First-principles data

At the M05-2X level, CsMg2Cd2P3 (space group P4mm) shows a calculated VBM–CBM gap of 3.8 eV.

At the DFT (LDA) level, ordered TiPdGe0.5Si0.5 (space group R3m) shows a calculated VBM–CBM gap of 0.8 eV.

According to DFT-HSE06, zinc-blende SiGe (space group F-43m) (+2.25% uniaxial strain along [110]) has a calculated VBM–CBM gap of 0.9 eV. Experiment gives Si0.5Ge0.5 (alloy, amorphous) an optical gap of 1.43 eV (film, hydrogenated a-Si,Ge:H, about 50 at.% Ge, magnetron sputtered, Tauc plot).

At the HISS level, NaIrS2 (space group P-3m1) shows a calculated VBM–CBM gap of 2.9 eV.

At the DFT-r2SCAN level, LaYInCd (space group F-43m) shows a calculated VBM–CBM gap of 0.0 eV.

At the PBEsol0 level, chalcopyrite copper indium sulfide (at 4.5 GPa) shows a calculated VBM–CBM gap of 1.9 eV. As measured, CuInS2 (chalcopyrite, I-42d) at ambient pressure has a band gap of 1.55 eV (single crystal, 4.2 K, photoluminescence).

According to DFT-HSE06, CaMgS2 (space group P4/mmm) has a calculated VBM–CBM gap of 3.2 eV.

At the DFT-HSE06 level, YGaN2 (space group I-42d) shows a calculated VBM–CBM gap of 3.6 eV.

At the DFT-PBEsol level, ordered Ge0.2Si0.8 (space group I-4m2) shows a calculated VBM–CBM gap of 0.4 eV. When Ge0.2Si0.8 (alloy, amorphous) is measured, the optical gap is 1.62 eV (film, hydrogenated (a-Si1-xGex:H), glow discharge).

At the DFT-HSE06 level, In7Sn2 (space group P-31m) (-0.8% biaxial strain parallel to (11-20)) shows a calculated VBM–CBM gap of 0.0 eV.

At the mBEEF level, NbCu (space group P4/mmm) shows a calculated VBM–CBM gap of 0.0 eV.

At the DFT-PBEsol level, BaInBi (space group P3m1) shows a calculated VBM–CBM gap of 0.3 eV.